Crystal  Space group  Theory  Result  experiment
RbAu  Cmcm  r²SCAN+rVV10  density-of-states mass of the electrons 0.45 mₑ; electron mass in the lightest direction 0.13 mₑ; electron mass in the heaviest direction 0.34 mₑ; electrons' distance to the next band at their edge 1.92 eV; density-of-states mass of the holes 0.53 mₑ; hole mass in the lightest direction 0.15 mₑ  -
Mg2MnSbN  P4/mmm  r2SCAN meta-GGA  calculated least direct gap 0.50 eV  -
RbIF2  C2/m  DFT-LDA  formation energy -2.0 eV per atom  -
LaRu2P2  I4/mmm  r2SCAN meta-GGA  phonon-limited resistivity at 300 K 44 μΩ cm  resistivity 110 μΩ cm (in the basal plane, 300 K, as recorded in the Material Properties Open Database)